Simulation summary

## trigonal Zn₂SeTe (P3m1)
DFT-PBEsol results
elastic-constant Debye temperature TD: 242.7 K

## monoclinic PbSi₃C₂Ge₂ (Cm)
LAK results
density of states within about 0.2 eV of the Fermi energy: 0.265 states/eV per atom

## KCaZrTaO6 (F-43m), at 2 GPa
SevenNet-l3i5 (machine-learned potential) results
cell volume per atom: 13.6 Å3/atom

## zincblende zinc oxide
RPBE results
cell volume per atom: 12.8 Å3/atom
measured: ZnO (P63mc): volume = 11.90 Å³/atom (298 K, diffraction)

## Ca2BiNbO6 (I4/m)
TPSS results
CBM effective mass: 0.64 m_0

## Na3MnCPO7 (P21/m)
PBE0 results
magnetization M: 0.38 μB/atom

## BiSnSbTe₄, ultrathin sheet
HSE03 results
remark: doubtful
VBM depth below vacuum: 5.29 eV

## monoclinic AlB₃N₂P₂ (Cm)
r2SCAN+D3(BJ) results
density of states within about 0.2 eV of the Fermi energy: 0.161 states/eV per atom

## K2CaC2O6 (R-3m), +3% biaxial strain in the (0001) plane, other dimensions held
PBE+D4 results
CBM effective mass: 0.74 m_0

## hexagonal BeNaSb (P6₃/mmc)
DFT-PBEsol results
a-axis length: 4.140 Å
lattice constant c: 9.168 Å
volumetric mass density: 3.752 g/cc
average nearest-neighbor distance: 2.698 Å
minimum first-shell coordination distance d_min of Na: 3.312 Å
longest center-to-vertex distance in the Na coordination polyhedron: 3.312 Å
measured: a = 4.144, c = 9.32 Å (diffraction), density = 3.71 g/cm³ (Ni2In type, directly measured density)

## WSi3O8 (C2), +2% uniaxial strain along [001], other dimensions held
HSE06@PBE results
calculated minimum direct band gap: 2.766 eV

## trigonal Re₂Mo₂S₇Se (P3m1)
PBE+D3(BJ) results
a-axis length: 3.142 Å
lattice constant c: 24.26 Å
volumetric mass density: 6.948 g/cc
average nearest-neighbor distance: 2.408 Å

## lisitsynite (KBSi₂O₆)
DFT-PBEsol results
calculated band gap: 5.41 eV

## ScCuFe2S4 (P4/mmm)
DFT-PBE results
magnetization M: 0.52 μB/atom

## trigonal MoHfN₂ (P-3m1)
revPBE results
density of states at the Fermi energy: 0.242 states/eV per atom
mean Fermi speed: 3.935 10⁵ m/s

## wurtzite GaN (P63mc), on the lattice of AlN
DFT-PBEsol results
calculated minimum direct band gap: 2.345 eV
measured: unstrained GaN (P63mc): band gap = 3.5 eV (bulk)

## tetragonal SnGe₃ (P-4m2), -1% equibiaxial strain in (100)
DFT (LDA) results
remark: without LO-TO splitting
highest phonon wavenumber at q = 0 (without LO–TO splitting): 269 cm-1

## tetragonal RbCsCl₂ (P4/mmm), -1% equibiaxial strain in (001)
DFT-PBE results
total (electronic + ionic) dielectric constant: 9.2

## La4S3Te3 (R3m)
PBE+D3(BJ) results
formation enthalpy: -1.75 eV per atom

## monoclinic Ge₂SiN₄ (Pm)
HSE06@PBE results
calculated minimum direct band gap: 4.726 eV

## monoclinic Si₅GeN₈ (Pm), +3% equibiaxial strain in (001)
MS2 results
calculated minimum direct band gap: 4.109 eV

## Pt₂SSe₃, ultrathin sheet, biaxial strain ε∥ = +4.8%
DFT-PBEsol results
remark: doubtful
VBM depth below vacuum: 5.85 eV

## trigonal Zn₃HgCd₂S₆ (P3m1), lattice parameters set to Mg₂HgZn₃S₆ values
DFT-r2SCAN results
average nearest-neighbor distance: 2.367 Å
mean Cd-site bond distance (CN = 4): 2.479 Å

## thiospinel magnesium thiochromite
LAK results
largest atomic spin magnetic moment: 3.056 μB

## hexagonal RuMo (P-6m2), -2% uniaxial strain parallel to [11-20]
DFT-r2SCAN results
calculated band gap: 0.00 eV
measured: unstrained Mo0.5Ru0.5 (alloy): band gap = 0 eV (a metal, no gap)

## tetragonal Re₂AuLiO₈ (I-4)
DFT-r2SCAN results
calculated minimum direct band gap: 1.600 eV

## monoclinic RhRu (P2/m), +0.75% equibiaxial strain in (010)
DFT-PBE results
a-axis length: 6.447 Å
b: 2.710 Å
lattice constant c: 6.461 Å
volumetric mass density: 12.05 g/cc
average nearest-neighbor distance: 2.645 Å
minimum first-shell coordination distance d_min of Rh: 2.663 Å

## D023 Pd₃Mn
DFT-PBEsol results
remark: doubtful: it includes the strain energy of another functional's geometry
formation enthalpy: -0.16 eV per atom

## monoclinic TiZrSi₄ (C2/m), -0.5% equibiaxial strain in (010)
TPSS results
density of states within about 0.4 eV of the Fermi energy: 0.307 states/eV per atom

## rhombohedral TaSi₇C₈ (R3m)
PET-OMat-S (machine-learned potential) results
elastic modulus C44: 85.84 GPa

## trigonal ZnMgTe₂ (P3m1)
DFT-PBE results
lowest zone-center optical phonon frequency (negative if imaginary): 40.38 cm-1

## TmEuCo12As7 (P-6)
PBE+U results
a-axis length: 9.387 Å
lattice constant c: 3.732 Å